Simulation summary

* GaPOS3 (P1), -1.2% uniaxial strain along [001]: r²SCAN ΔE vs. the undeformed cell 0.307 meV atom⁻¹, axial stress under uniaxial loading (tensile positive) -0.387 GPa
* MoAu₄ (R3̄m, No. 166): AM05 electronic DOS in a window of about ±0.2 eV centered on the Fermi energy 0.580 states/eV per atom
* Ga2NAs (P3m1), -1% biaxial strain in the (0001) plane: HISS electronic DOS in a window of about ±0.2 eV centered on the Fermi energy 0.071 states/eV per atom, ΔE vs. the undeformed cell 2.505 meV atom⁻¹, mean biaxial stress (tension positive) -2.464 GPa
* LaYCo (Immm, No. 71), +1.6% strain along [100], no Poisson relaxation: PBEsol lowest Γ-point phonon frequency excluding acoustic modes (imaginary reported as negative) 54.98 cm-1
* TiCr₂Mn (F4̄3m, No. 216): PBEsol electronic DOS in a window of about ±0.2 eV centered on the Fermi energy 0.658 states/eV per atom, average v_F 4.159 10⁵ m/s, Hill-averaged shear modulus G_H 93.61 GPa, E_VRH 248.1 GPa, C11 441.5 GPa, C12 134.1 GPa
* NaLi₂BrI₂ (I4/mmm, No. 139): r²SCAN+D3(BJ) (remark: doubtful: it includes the strain energy of another functional's geometry) ΔH_mix relative to Na₃BrI₂ (I4/mmm) and Li₃BrI₂ (I4/mmm) 3.118 meV atom⁻¹
* Sr₂CuIn₃ (Cm, No. 8): r²SCAN+SOC atomic volume 27.4 Å³ per atom
* rock-salt BaO (Fm-3m), at 2 GPa: r²SCAN computed energy gap 2.28 eV [measured: BaO (rocksalt, Fm-3m) at ambient pressure: band gap 4.0 eV]
* Si₂S₃O (C2, No. 5), biaxially strained by +2% in the (010) plane: HSE06 atomic volume 21.5 Å³ per atom
* ordered In₁.₅Al₀.₅Se₃ (R3, No. 146), +1.5% biaxial (0001) strain at constant perpendicular cell length: LDA computed energy gap 0.00 eV
* Cd₅S₂Se₂Te (I4̄m2, No. 119): PET-OMat-S (machine-learned potential) (remark: without LO-TO splitting) highest-frequency Γ mode without LO–TO splitting 251 cm-1
* GeSe2 (I-42d), +3% biaxial strain in the (110) plane: r²SCAN ΔE vs. the undeformed cell 5.887 meV atom⁻¹, mean biaxial stress (tension positive) 1.116 GPa
* SrIrZn₂ (R3m, No. 160): SG4 computed energy gap 0.00 eV
* ramsdellite TiO2 (Pnma): HISS atomic volume 11.2 Å³ per atom [measured: volume 11.43 Å³/atom (diffraction)]
* Ti₂Tl (I4/mmm, No. 139): MS1 ΔH_f -0.11 eV per atom
* Sr₂AgAuAsPO₈ (Amm2, No. 38): HSE06 atomic volume 14.8 Å³ per atom
* ZrAl₂Si (I4/mmm, No. 139): HSE06 C13 46.15 GPa, C33 224.0 GPa, C44 74.71 GPa, polycrystalline Poisson's ratio ν (Hill average) 0.215, polycrystalline longitudinal sound velocity 7.315 km/s, transverse wave speed c_T in a polycrystalline solid 4.406 km/s
* ordered GeS₀.₂Se₀.₈ (I4/mmm, No. 139): MACE-MPA-0 (machine-learned potential) (remark: without LO-TO splitting) highest-frequency Γ mode without LO–TO splitting 201 cm-1
* LaCuZn₂ (R3m, No. 160), with the lattice vectors of LaPtZn₂: r²SCAN mean distance to the closest neighbouring atom 2.687 Å, ⟨d⟩ from the Cu site to its 10 NNs 2.867 Å
* Al₄Se₃SCl₄ (P1, No. 1): r²SCAN+D3(BJ) (remark: doubtful) electron effective mass m* 0.44 m0
* AgAl₃ (Cmcm, No. 63): HSE06 ΔH_f 0.01 eV per atom
* Ni₅Al₃ (Cmmm, No. 65), biaxially strained by -1% in the (100) plane: PET-OMat-S (machine-learned potential) atomic volume 11.5 Å³ per atom
* ordered Sr₀.₅Ca₀.₅Te (R3̄m, No. 166): r²SCAN ΔH_f -1.98 eV per atom
* Cd₄HgSeTe₄ (I4̄, No. 82), under uniaxial strain of -2.4% in the [110] direction: PET-MAD-S 1.6 (machine-learned potential) lowest Γ-point phonon frequency excluding acoustic modes (imaginary reported as negative) 30.25 cm-1